| Formula | Symmetry | Theory | Result | lab value |
|---|---|---|---|---|
| rhombohedral ordered Sr0.5Ca0.5SnO3 | R-3, rhombohedral | hybrid DFT (HSE06) | calculated least direct gap 4.84 eV; energy above competing phases 24 meV/atom | - |
| tetragonal AgHg2GaS4 | I-42m, tetragonal | hybrid DFT (HSE06) | calculated least direct gap 1.19 eV | - |
| Ca4SnTe5 | I4/m | hybrid DFT (HSE06) | calculated least direct gap 1.74 eV; calculated band gap with spin-orbit coupling 1.61 eV | - |
| W2S7 | P3m1 | HSE06+D3 | calculated least direct gap 1.94 eV; calculated band gap with spin-orbit coupling 1.75 eV; density 5.86 g/cm³; energy above competing phases 61 meV/atom | - |
| rhombohedral Ba12CoHf10TaO36 | R3m, rhombohedral | hybrid DFT (HSE06) | calculated least direct gap 4.49 eV; calculated band gap with spin-orbit coupling 4.41 eV | - |
| orthorhombic CsRbInSb2 | Pnma, orthorhombic | hybrid DFT (HSE06) | calculated least direct gap 1.42 eV | - |
| orthorhombic CsGd2AgS4 | Cmcm, orthorhombic | hybrid DFT (HSE06) | calculated least direct gap 2.37 eV; calculated band gap with spin-orbit coupling 2.30 eV | - |
| LaN | Imm2 | r2SCANh | calculated least direct gap 1.77 eV; density 6.78 g/cm³; energy above competing phases -221 meV/atom | LaN (Fm-3m): density = 6.73 g/cm³ |
| orthorhombic GaSeCl | Pnnm, orthorhombic | HSE06+D3 | calculated least direct gap 3.76 eV; density 4.16 g/cm³; energy above competing phases -33 meV/atom | GaSeCl (phase not stated): density = 3.54 g/cm³ |
| 1T-HfSe2 | P-3m1 | hybrid DFT (HSE06) | calculated least direct gap 2.20 eV | smallest direct gap = 2.02 eV (1T, reflectivity) |
| monoclinic AgGaOS | P21/c, monoclinic | DFT (r2SCAN) | calculated least direct gap 1.40 eV | - |
| orthorhombic HgNiMn2O6 | Cmcm, orthorhombic | r2SCAN+U | calculated least direct gap 1.52 eV | - |
| cubic Cs2Pb2O3 | I213, cubic | hybrid DFT (HSE06) | calculated least direct gap 2.51 eV; calculated band gap with spin-orbit coupling 1.89 eV; density 6.26 g/cm³; energy above competing phases -56 meV/atom | - |
| Rh6VO4(PO4)5 | Imm2 | hybrid DFT (HSE06) | calculated least direct gap 2.89 eV; calculated band gap with spin-orbit coupling 2.81 eV | - |
| rhombohedral Ag6Cd3Sb4Se9S3 | R3, rhombohedral | hybrid DFT (HSE06) | calculated least direct gap 1.60 eV; calculated band gap with spin-orbit coupling 1.54 eV | - |
| triclinic lanthanum(III) selenite | P-1, triclinic | hybrid DFT (HSE06) | calculated least direct gap 5.52 eV | - |